Calculated properties

HSE06 hybrid DFT predicts that Ba₃P₄ (Fdd2, No. 43) has a calculated direct gap E_g^dir of 1.11 eV. HSE06 hybrid DFT gives Be3N2 (P63/mmc) a calculated direct gap E_g^dir of 6.19 eV, a ρ_calc of 2.72 g/cm3 and a formation energy ΔE_cp relative to the most competing phases of 33 meV/atom. Experimentally, it has a density of 2.71 g/cm³ (β, hexagonal, theoretical (X-ray) density). Experimentally, Be3N2 (Ia-3) has a band gap of 3.8 eV (film, ellipsometry). HSE06 hybrid DFT gives Br₄OPaTl (C2/m, No. 12) a calculated direct gap E_g^dir of 3.48 eV. HSE06 hybrid DFT gives Bi₂ILaO₄ (P4/mmm, No. 123) a calculated direct gap E_g^dir of 2.54 eV. HSE06 hybrid DFT gives AgKTe₂Zn (I4̄m2, No. 119) a calculated direct gap E_g^dir of 1.70 eV. r2SCAN meta-GGA gives CaHfO₆Sc₂ (R3, No. 146) a calculated direct gap E_g^dir of 5.13 eV. HSE06 hybrid DFT gives Ag₄Cl₂Cs₄Te₃ (P3m1, No. 156) a calculated direct gap E_g^dir of 1.21 eV. r2SCAN meta-GGA predicts that Al₄Cs₅F₁₇ (P4/mmm, No. 123) has a calculated direct gap E_g^dir of 6.89 eV. r2SCAN meta-GGA predicts that Mg3TeO6 (R-3) has a calculated direct gap E_g^dir of 4.24 eV. r²SCAN+U predicts that AgMn₂O₄ (Imma, No. 74) has a calculated direct gap E_g^dir of 0.61 eV. HSE06 hybrid DFT predicts that platinic bromide (I4̄3m, No. 217) has a calculated direct gap E_g^dir of 1.87 eV. HSE06 hybrid DFT predicts that caesium silver antimony chloride (P4/mmm, No. 123) has a calculated direct gap E_g^dir of 0.79 eV. DFT (PBE) predicts that beryllium polyphosphate (I4̄2d, No. 122) has a calculated direct gap E_g^dir of 6.05 eV. HSE06 hybrid DFT predicts that KHoO2 (R-3m) (remark: 4f levels left out) has a calculated direct gap E_g^dir of 5.82 eV. HSE06 hybrid DFT predicts that Br₃CdIn (Pnma, No. 62) has a calculated direct gap E_g^dir of 2.91 eV. HSE06 hybrid DFT gives F₈GePd (Imm2, No. 44) a calculated direct gap E_g^dir of 3.14 eV and a ρ_calc of 4.52 g/cm3. HSE06 hybrid DFT predicts that Ca₃Na₂Sb₄ (P2₁, No. 4) has a calculated direct gap E_g^dir of 1.09 eV. HSE06 hybrid DFT gives CsNa₂Se₄Ta (I4̄2m, No. 121) a calculated direct gap E_g^dir of 2.90 eV. HSE06 hybrid DFT gives K2HgS2 (I4/mmm) a calculated direct gap E_g^dir of 3.13 eV. HSE06 hybrid DFT predicts that Ba₂MoO₆Sr (Fm3̄m, No. 225) has a calculated direct gap E_g^dir of 3.52 eV. r²SCAN+U gives Cs₂LiMnO₄ (Pmn2₁, No. 31) a calculated direct gap E_g^dir of 2.12 eV. HSE06 hybrid DFT predicts that As₂O₄Si (P4₂/m, No. 84) has a calculated direct gap E_g^dir of 2.87 eV. HSE06 hybrid DFT gives Li2WO4 (P21/c) a calculated direct gap E_g^dir of 6.89 eV, a ρ_calc of 4.49 g/cm3 and a formation energy ΔE_cp relative to the most competing phases of 20 meV/atom. HSE06 hybrid DFT gives Ba₃P₁₄ (Pm, No. 6) a calculated direct gap E_g^dir of 1.36 eV. HSE06 hybrid DFT gives Ag₃BaP₃Sr₂ (P6₃/mmc, No. 194) a calculated direct gap E_g^dir of 0.97 eV. HSE06 hybrid DFT predicts that glaserite-type rubidium lutetium double phosphate has a calculated direct gap E_g^dir of 6.62 eV, a ρ_calc of 4.55 g/cm3 and a formation energy ΔE_cp relative to the most competing phases of -41 meV/atom. r²SCAN+U+rVV10 gives AlCrF₅ (C2/c, No. 15) a calculated direct gap E_g^dir of 2.59 eV. HSE06 hybrid DFT gives Rb3K3Ag2O2 (R-3m) a calculated direct gap E_g^dir of 1.27 eV. HSE06 hybrid DFT predicts that GaRa₂Te₅Y (P1̄, No. 2) has a calculated direct gap E_g^dir of 2.22 eV. HSE06 hybrid DFT gives CuInS2 (Pna21) a calculated direct gap E_g^dir of 1.22 eV. Experiment gives CuInS2 (chalcopyrite, I-42d) a band gap of 1.6 eV (single crystal, optical absorption). r²SCANh gives cotunnite-type titanium(IV) oxide a calculated direct gap E_g^dir of 3.22 eV, a ρ_calc of 5.21 g/cm3 and a formation energy ΔE_cp relative to the most competing phases of 282 meV/atom. As measured, TiO2 (anatase, I41/amd) has a smallest direct gap of 3.5 eV. As measured, TiO2 (rutile, P42/mnm) has a density of 4.26 g/cm³ (specific gravity). HSE06 hybrid DFT gives bismuth copper selenium oxide (P4/nmm, No. 129) a calculated direct gap E_g^dir of 1.27 eV, a ρ_calc of 8.83 g/cm3 and a formation energy ΔE_cp relative to the most competing phases of -43 meV/atom. Measurements on it find a density of 8.9 g/cm³ (298 K, theoretical density from cell).